Experimentally, CuPd (Pm-3m) has a formation enthalpy of -25.3 kJ/mol. Calculations on B2 CuPd with WC (remark: doubtful: it includes the strain energy of another functional's geometry) yield an E_f of -0.11 eV per atom.